Computed values

| Compound | Space group | Case | experiment | Theory | Remark | Result |
|---|---|---|---|---|---|---|
| tetragonal La2N | No. 123 | using the La2O cell parameters | - | DFT-PBEsol | - | computed band gap 0.00 eV |
| trigonal RhBa2 | No. 164 | - | - | DFT (LDA) | - | density of states within about 0.2 eV of the Fermi level 0.662 states/eV per atom; mean Fermi velocity 4.612 10⁵ m/s |
| trigonal Zn5BeSe6 | No. 156 | - | - | DFT-HSE06 | - | computed smallest direct gap 2.644 eV; hole mass (harmonic mean over directions) 0.376 m_e |
| L10 PtFe | - | - | volume 13.80 Å³/atom (diffraction) | DFT (LDA) | - | volume 13.0 Å³ per atom |
| Mg2ScZn6 | P6/mmm | on the lattice of Mg2TiZn6 | - | DFT-r2SCAN | - | resistivity at 300 K 20.2 μΩ cm |
| hexagonal CdScNaH6 | No. 174 | - | - | DFT-PBEsol | - | lowest optical phonon at the zone centre (negative if imaginary) 36.19 cm⁻¹; mean electronic relative permittivity 6.154; long-wavelength refractive index (mean over directions) 2.481; birefringence (extraordinary less ordinary index) 0.031 |
| LaAgOSe | P4/nmm | +2% uniaxial strain along [001], other dimensions held | - | MACE-MPA-0 (machine-learned potential) | - | lowest optical phonon at the zone centre (negative if imaginary) 35.87 cm⁻¹ |
| tetragonal In2La4Ca2SO | No. 139 | - | - | DFT-r2SCAN | - | formation energy -1.35 eV per atom |
| monoclinic Zr6C5 | No. 12 | - | - | DFT-HSE06 | - | density of states within about 0.4 eV of the Fermi level 0.205 states/eV per atom |
| monoclinic SnAu2Mg | No. 6 | - | - | rMS-RPBEl | doubtful: it includes the strain energy of another functional's geometry | formation energy -0.40 eV per atom |
| orthorhombic Al4PdNiRu4 | No. 38 | -0.5% [001] uniaxial strain | - | rev-vdW-DF2 | - | density of states within about 0.2 eV of the Fermi level 1.068 states/eV per atom |
| γ-TiCu | P4/nmm | -1.5% biaxial strain in the (110) plane | - | DFT (LDA) | - | density of states within about 0.2 eV of the Fermi level 0.605 states/eV per atom; mean Fermi velocity 3.887 10⁵ m/s |
| Ge4SeTe3 | Cmmm | - | - | DFT-PBEsol | - | shear modulus (Hill average) 45.38 GPa; Young's modulus (Hill average) 108.0 GPa; Poisson's ratio (Hill average) 0.190; longitudinal speed of sound in a polycrystal 4.326 km/s; transverse speed of sound in a polycrystal 2.676 km/s; elastic Debye temperature 301.9 K |
| LaFeIrSi2 | I-4m2 | - | - | DFT (LDA) | - | density of states within about 0.2 eV of the Fermi level 0.544 states/eV per atom |
| K2RuO2F | P-3m1 | - | - | DFT-r2SCAN | - | net magnetic moment 0.17 μB per atom |
| monoclinic ZnMg2Te3 | No. 9 | - | - | DFT-r2SCAN | - | volume 32.0 Å³ per atom |